crystal; space group; system; method; remark; result; experimental value
NaPbCoH6; Cm; -; DFT-LDA; doubtful; directional harmonic mean hole mass ⟨1/m_h*⟩⁻¹ 1.546 m0; -
HgGeTe; C2/m, no. 12; under 1.5 GPa pressure; DFT (PBEsol); -; "density ρ 8.152 g cm⁻³; mean NN distance 2.806 Å"; -
CO2; Pbcn, no. 60; -; CHGNet 0.3.0+D3(BJ) (machine-learned potential); -; cell volume per atom 15.9 A^3/atom; CO2 (Pa-3): volume 14.82 Å³/atom (150 K, diffraction)
MoF6; Im-3m, no. 229; under 6 GPa pressure; HSE06+D3; -; "unit cell dimension a 5.891 Å; density ρ 3.411 g cm⁻³; mean NN distance 1.807 Å"; MoF6 (orthorhombic, Pnma) at ambient pressure: density 3.393 g/cm³ (173.83 K)
AlZr2O; P6_3/mmc, no. 194; -; PBEsol+U; -; DOS near E_F (about ±0.2 eV) 0.654 states/eV per atom; -
BiSn2LaO6; R-3, no. 148; -; mBJ; -; calculated direct band gap 1.912 eV; -
Al4CuCo3; P2/m, no. 10; +3.6% [001] uniaxial strain; DFT-LDA; -; DOS near E_F (about ±0.2 eV) 0.536 states/eV per atom; -
Sc4ZnMgSe8; F-43m, no. 216; (001) in-plane biaxial strain of +1%, no out-of-plane cell relaxation; r2SCAN meta-GGA; -; "mean NN distance 2.586 Å; minimum first-shell distance around Se 2.512 Å; maximum first-shell bond length around selenium 2.743 Å"; -
ZnPd2Pt5; I4/mmm, no. 139; under biaxial strain of +1.2% in the (100) plane; DFT (PBEsol); -; cell volume per atom 14.7 A^3/atom; -
trirutile Fe2TeO6; -; -; DFT (PBEsol); -; net magnetization 0.29 μ_B/atom; -
SnTiS2Se2; Cm, no. 8; -2.4% [010] uniaxial strain; r2SCAN+D3(BJ); -; calculated bandgap 0.00 eV; -
NiPdPt2Co2; P4mm, no. 99; -; EAM (force field); -; "C44 92.10 GPa; Voigt-Reuss-Hill Poisson ratio ν_VRH 0.364; polycrystalline longitudinal sound velocity 4.476 km s⁻¹; transverse elastic wave velocity in the polycrystal 2.070 km s⁻¹; Debye temperature derived from elastic moduli 296.0 K"; -
CdPb2S2Se; C2, no. 5; -; r2SCAN meta-GGA; -; ΔE_f -0.67 eV atom⁻¹; -
HgCuAgGeSe4; Ama2, no. 40; -; PET-OMat-S (machine-learned potential); -; bulk modulus B 47 GPa; -
Al5CoNbTi3; P4mm, no. 99; -; r2SCAN+rVV10; -; calculated bandgap 0.00 eV; -
Ta2Mo5; C2/m; -; DFT (PBEsol); -; "DOS near E_F (about ±0.2 eV) 0.508 states/eV per atom; shear modulus (VRH average) 115.2 GPa; Hill-averaged Young's modulus 301.4 GPa; Voigt-Reuss-Hill Poisson ratio ν_VRH 0.308; polycrystalline longitudinal sound velocity 5.750 km s⁻¹; transverse elastic wave velocity in the polycrystal 3.030 km s⁻¹"; -
kesterite SnCu2MgSe4; -; -; PET-OMAD-S (machine-learned potential); without LO-TO splitting; top zone-centre optical mode 279 cm^-1; -
Ta3Co2Cu; P4/mmm; -; MACE-MPA-0 (machine-learned potential); -; "C44 80.94 GPa; Voigt-Reuss-Hill Poisson ratio ν_VRH 0.368; polycrystalline longitudinal sound velocity 4.258 km s⁻¹; transverse elastic wave velocity in the polycrystal 1.944 km s⁻¹; Debye temperature derived from elastic moduli 267.8 K"; -
NbWMoSe6; Cm; -2% biaxial strain in the (010) plane; HSE06+D3(BJ); -; DOS near E_F (about ±0.2 eV) 0.322 states/eV per atom; -
Ta5S8; C2/m, no. 12; (100) in-plane biaxial strain of +2.4%, no out-of-plane cell relaxation; r2SCAN+D3(BJ); -; "mean NN distance 2.467 Å; minimum first-shell distance around S 2.439 Å; maximum first-shell bond length around sulfur 2.547 Å"; -
ZrHfO4; I4_1/a, no. 88; under biaxial strain of +0.5% in the (001) plane; HSE06@PBE; -; calculated bandgap 6.21 eV; -
antiperovskite SnCa3O; Pm-3m, no. 221; -1.5% [111] uniaxial strain; r2SCAN-L; -; "energy relative to the unstrained structure 2.318 meV per atom; σ (uniaxial, tension positive) -1.969 GPa"; -
CF4 phase II; -; -; HSE06+BSE; -; "binding energy E_bind of the lowest momentum-direct exciton 3.403 eV; energy of the first bright exciton 9.571 eV; index of refraction at 589 nm (excitons included) 1.336"; -
Ga2In3As5; P4/mmm, no. 123; -; r2SCAN meta-GGA; -; ΔE_f 0.04 eV atom⁻¹; -